Computed values

wurtzite cadmium monosulfide (P6₃mc, No. 186) was studied in r²SCAN (remark: without LO-TO splitting), where its highest zone-center phonon frequency equals 295 cm-1. In experiments on CdS (F-43m), the highest zone-centre phonon is 246 cm⁻¹ (film, 4.1 nm, 100 K, in situ resonant Raman).
CuAu-I-type GaSb₀.₅As₀.₅ (+2.25% [110]/[001] shear strain) was studied in LDA (remark: without LO-TO splitting), where its highest zone-center phonon frequency equals 247 cm-1.
PtSi (platinum monosilicide) (Pm3̄m, No. 221) (under 1.5 GPa) was studied in PBEsol (remark: without LO-TO splitting), where its highest zone-center phonon frequency equals 120 cm-1.
SnSi₂ (I4̄m2, No. 119) (+1.6% (110) biaxial strain, out-of-plane dimension fixed) was studied in r²SCAN (remark: without LO-TO splitting), where its highest zone-center phonon frequency equals 432 cm-1.
CaSc₂NbO₆ (R32, No. 155) was studied in SevenNet-l3i5 (machine-learned potential) (remark: without LO-TO splitting), where its highest zone-center phonon frequency equals 655 cm-1.
Within r²SCAN, CLYC (caesium lithium yttrium chloride) (under 6 GPa) (remark: without LO-TO splitting) is found to have a highest zone-center phonon frequency of 339 cm-1.
Within MACE-MPA-0 (machine-learned potential), B1 gallium monoarsenide (remark: without LO-TO splitting) is found to have a highest zone-center phonon frequency of 107 cm-1. Measurements on GaAs (F-43m) find a highest zone-centre phonon of 268.2 cm⁻¹ (far-infrared ellipsometry).
Within GFN1-xTB (tight binding), 2H-aluminum monophosphide ((112̄0)-plane biaxial strain: -2.4%) (remark: without LO-TO splitting) is found to have a highest zone-center phonon frequency of 396 cm-1.
rock-salt zirconium(IV) carbide (Fm3̄m, No. 225) (uniaxially strained by +1.5% along [001]) was studied in PET-MAD-S 1.6 (machine-learned potential) (remark: without LO-TO splitting), where its highest zone-center phonon frequency equals 403 cm-1. In experiments on unstrained ZrC (Fm-3m), the zone-centre TO phonon is 13 THz (zone-centre optical mode, TO and LO not distinguished).
Within SevenNet-l3i5 (machine-learned potential), PbZnTe2 (R-3m) (remark: without LO-TO splitting) is found to have a highest zone-center phonon frequency of 111 cm-1.
Within SevenNet-l3i5 (machine-learned potential), Ag₆GaSb (Pmm2, No. 25) (remark: without LO-TO splitting) is found to have a highest zone-center phonon frequency of 135 cm-1.
NbAl₁₂ (Im3̄, No. 204) was studied in PET-OMat-S (machine-learned potential) (remark: without LO-TO splitting), where its highest zone-center phonon frequency equals 316 cm-1.
A 2D slab of SnHfSSe₃ was studied in PET-OMat-S+D3(BJ) (machine-learned potential) (remark: without LO-TO splitting), where its highest zone-center phonon frequency equals 301 cm-1.
Within PBEsol+D3(BJ), LaAlSi (I4₁md, No. 109) ((001)-plane biaxial strain: +2%) (remark: without LO-TO splitting) is found to have a highest zone-center phonon frequency of 446 cm-1. As measured, unstrained LaAlSi (body-centered tetragonal, LaPtGe-type, I41md) has a highest zone-centre phonon of 422 cm⁻¹ (single crystal, 300 K, polarized Raman spectroscopy).
ordered AlAs₀.₅Sb₀.₅ (P4̄m2, No. 115) (constrained to the Ga₂AsSb lattice) was studied in PBE+D3(BJ) (remark: without LO-TO splitting), where its highest zone-center phonon frequency equals 358 cm-1.
Ba2SrTi3O9 (P3m1) was studied in MACE-MPA-0+D3(BJ) (machine-learned potential) (remark: without LO-TO splitting), where its highest zone-center phonon frequency equals 792 cm-1.